DFT results

Calculations on MnFeNi2 [Pmmm] with DFT-PBEsol (remark: not the ground state) yield a magnetic moment of 1.21 μ_B/atom.
Calculations on the (11-20) facet of L11 NiCu [R-3m] (3.7 Å thin film) with DFT-PBEsol yield a magnetic moment of 0.22 μ_B/atom.
With RPBE, we obtain for the (11-20) facet of NiFe [P-6m2] (3.7 Å thin film) a magnetic moment of 1.85 μ_B/atom.
Calculations on the (11-20) surface of CoAgCu [P3m1] (5.3 Å film) with DFT (r2SCAN) (remark: not the ground state) yield a magnetic moment of 0.62 μ_B/atom.
With WC, we obtain for the (0001) facet of CoIr2 [P-3m1] (12.7 Å thin film) (remark: doubtful) a magnetic moment of 0.60 μ_B/atom.
Calculations on Ni2MnIn [Fm-3m] with DFT-PBE yield a magnetic moment of 1.06 μ_B/atom. In the lab, Ni2MnIn (Fm-3m) shows a saturation moment per atom of 1.143 μB (low-temperature magnetization).
With DFT-PBE, we obtain for the (110) surface of HfVO4 [I41md] (4.7 Å film) a magnetic moment of 0.17 μ_B/atom.
With DFT (r2SCAN), we obtain for a film with its surfaces parallel to the (110) planes of FeAl (with a thickness of about 8 Å) a magnetic moment of 1.07 μ_B/atom.
With DFT-PBE, we obtain for a film with its surfaces parallel to the (100) planes of Fe2Co5 (roughly 8 Å in thickness, corresponding to a {310} face of the cubic parent) a magnetic moment of 2.02 μ_B/atom.
Calculations on MoTe2 [Pa-3] with DFT-PBE yield a magnetic moment of 0.67 μ_B/atom.
With DFT-PBE, we obtain for the (110) facet of L21 MnCo2Si (3.9 Å thin film) a magnetic moment of 1.10 μ_B/atom.
Calculations on the (010) facet of Fe2Co [Fmmm] (9.9 Å thin film) with DFT-PBEsol yield a magnetic moment of 2.30 μ_B/atom.
With DFT-PBEsol, we obtain for the (001) surface of Co2Cu2Al [I4/mmm] (7.3 Å film) a magnetic moment of 0.31 μ_B/atom.
Calculations on the (001) surface of MnAu2 [I4/mmm] (17.4 Å film) with optB86b-vdW yield a magnetic moment of 1.37 μ_B/atom.
With DFT-PBEsol, we obtain for CoPd [P-6m2] a magnetic moment of 1.14 μ_B/atom. When CoPd (phase not stated) is measured, the saturation moment per atom is 1.16 μB.
With DFT-PBE, we obtain for the (11-20) facet of CoPdNi [P3m1] (3.9 Å thin film) a magnetic moment of 1.04 μ_B/atom.